crystal	space group	system	experimental value	method	result
SnSiGe2	I212121, #24	-	-	GGA-PBEsol	formation energy 0.06 eV/atom
CuPt-ordered InAlP2(11-20) surface	-	t_film = 6.1 Å	-	GGA-PBEsol	electron affinity 4.87 eV
moganite (SiO2)	-	-	SiO2 (low-temperature quartz, P3121): formation enthalpy -911.5 kJ/mol (298 K)	GGA-PBEsol	formation energy -2.88 eV/atom
CaBe2Ge2	P4/nmm, #129	-	-	SCAN	density of states within about 0.4 eV of the Fermi level 0.151 states/eV per atom
rhombohedral CsGeBr3(11-20) surface	R3m, #160	t_film = 4.0 Å	-	GGA-PBE	mean distance to the nearest neighbour 2.763 Å; distance between the film's outermost nuclei 3.708 Å; shortest distance between two atoms 2.532 Å
ZnTe(110) surface	-	t_film = 8.7 Å	bulk ZnTe (cubic, F-43m): band gap 2.25 eV (300 K)	PBE0@PBE	theoretical smallest direct gap 3.263 eV
HfCl4	P2/c, #13	-	volume 27.35 Å³/atom (diffraction)	PET-OMat-S+D3(BJ) (machine-learned potential)	volume 27.4 Å³/atom
HfTiO4(010) surface	P21/m, #11	t_film = 7.3 Å	HfTiO4 (orthorhombic, Pbcn): optical gap 3.42 eV (film, annealed, indirect allowed transition, XPS Hf:Ti 0.38:0.62, optical absorption)	HSE	theoretical band gap 5.05 eV